First-principles data

* TiC (P-6m2), on the lattice of TiN: MACE-MPA-0 (machine-learned potential) (remark: without LO-TO splitting) highest zone-center phonon 506 cm⁻¹
* Ba4H4At3I (I4mm): r²SCAN (remark: without LO-TO splitting) highest zone-center phonon 819 cm⁻¹
* wurtzite CdS, -1% uniaxial strain along [0001]: AM05 (remark: without LO-TO splitting) highest zone-center phonon 294 cm⁻¹; vs experiment: CdS (F-43m): highest zone-centre phonon 246 cm⁻¹ (film, 4.1 nm, 100 K, in situ resonant Raman)
* Cu4FeS4 (I-42m, #121), +1% uniaxial strain along [001]: r²SCAN (remark: without LO-TO splitting) highest zone-center phonon 368 cm⁻¹
* HfCs2Cl4Br2 (C2/m, #12): DFT-LDA (remark: without LO-TO splitting) highest zone-center phonon 320 cm⁻¹
* PbNaCsF6 (P312, #149): r²SCAN (remark: without LO-TO splitting) highest zone-center phonon 501 cm⁻¹
* BiAuKRb (Ama2, #40): HSE (remark: without LO-TO splitting) highest zone-center phonon 149 cm⁻¹
* AlCuPdIr (F-43m, #216), +0.5% uniaxial strain along [110]: GGA-PBEsol (remark: without LO-TO splitting) highest zone-center phonon 301 cm⁻¹
* HfTiTe4 (P2/m), at 1.5 GPa: HSE06+D3(BJ) (remark: without LO-TO splitting) highest zone-center phonon 284 cm⁻¹
* GaTl2AgF6 (P-3m1, #164): r²SCAN (remark: without LO-TO splitting) highest zone-center phonon 506 cm⁻¹
* Ni2HfSi2 (I4/mmm, #139), at 10 GPa: r²SCAN (remark: without LO-TO splitting) highest zone-center phonon 560 cm⁻¹
* GaAlNi (Amm2, #38), on the lattice of NiZnGa: GGA-PBEsol (remark: without LO-TO splitting) highest zone-center phonon 397 cm⁻¹
* ordered LiIn0.5Ga0.5Se2 (I-4, #82), at 4.5 GPa: GGA-PBEsol (remark: without LO-TO splitting) highest zone-center phonon 450 cm⁻¹
* ordered AlAs0.2Sb0.8 (R3m, #160): r²SCAN (remark: without LO-TO splitting) highest zone-center phonon 361 cm⁻¹
* LiAu3Er4 (P4/mmm, #123): PET-OMat-S (machine-learned potential) (remark: not the ground state; without LO-TO splitting) highest zone-center phonon 323 cm⁻¹
* Heusler FeCo2Ge (Fm-3m): HSEsol (remark: without LO-TO splitting) highest zone-center phonon 263 cm⁻¹
* ordered Mg0.4Hg0.2Zn0.4Se (R3m, #160), +3% uniaxial strain along [11-20]: GGA-PBEsol (remark: without LO-TO splitting) highest zone-center phonon 315 cm⁻¹
* VNICl3 (P-1): HSE06+D3(BJ) (remark: without LO-TO splitting) highest zone-center phonon 1123 cm⁻¹
* AgAuS (P21/m), -2% biaxial strain in the (100) plane: SevenNet-l3i5+D3(BJ) (machine-learned potential) (remark: without LO-TO splitting) highest zone-center phonon 320 cm⁻¹
* MoVZr (P3m1, #156), on the lattice of ZrNbMo: r²SCAN (remark: without LO-TO splitting) highest zone-center phonon 212 cm⁻¹
* Rh5Nb (Cmmm, #65), -1.2% biaxial strain in the (001) plane: GGA-PBEsol (remark: without LO-TO splitting) highest zone-center phonon 262 cm⁻¹
* Pt5Mg (P4/mmm), on the lattice of Pt5Ag: HSE (remark: without LO-TO splitting) highest zone-center phonon 286 cm⁻¹
* Ag3AsSe4 (P-43m): HSE (remark: without LO-TO splitting) highest zone-center phonon 265 cm⁻¹
* ordered Sn0.5Ge0.25Si0.25O2 (C2/m, #12): PET-MAD-S 1.6 (machine-learned potential) (remark: without LO-TO splitting) highest zone-center phonon 828 cm⁻¹
* InLa2Ge (P4/mmm, #123): GGA-PBEsol (remark: without LO-TO splitting) highest zone-center phonon 156 cm⁻¹
* AlPS4 (I-4, #82): DFT-LDA (remark: without LO-TO splitting) highest zone-center phonon 545 cm⁻¹
* CdO (R3m, #160), +2% uniaxial strain along [0001]: GGA-PBEsol (remark: without LO-TO splitting) highest zone-center phonon 452 cm⁻¹; vs experiment: unstrained CdO (rocksalt, Fm-3m): highest zone-centre phonon 262 cm⁻¹ (infrared measurements)
* SnCdPb2Te4 (P4mm, #99), -2.4% biaxial strain in the (110) plane, other dimensions held: r²SCAN (remark: without LO-TO splitting) highest zone-center phonon 132 cm⁻¹
* HfSe (P63/mmc): r²SCAN (remark: without LO-TO splitting) highest zone-center phonon 199 cm⁻¹
* HgZn3STe3 (P3m1), +0.8% biaxial strain in the (10-10) plane: MACE-MPA-0 (machine-learned potential) (remark: without LO-TO splitting) highest zone-center phonon 267 cm⁻¹
* ordered Rb0.5K1.5NaAs (P3m1, #156), -2% uniaxial strain along [11-20]: GGA-PBEsol (remark: without LO-TO splitting) highest zone-center phonon 171 cm⁻¹
* VFeF6 (R-3), +2% biaxial strain in the (0001) plane: MACE-MPA-0 (machine-learned potential) (remark: without LO-TO splitting) highest zone-center phonon 507 cm⁻¹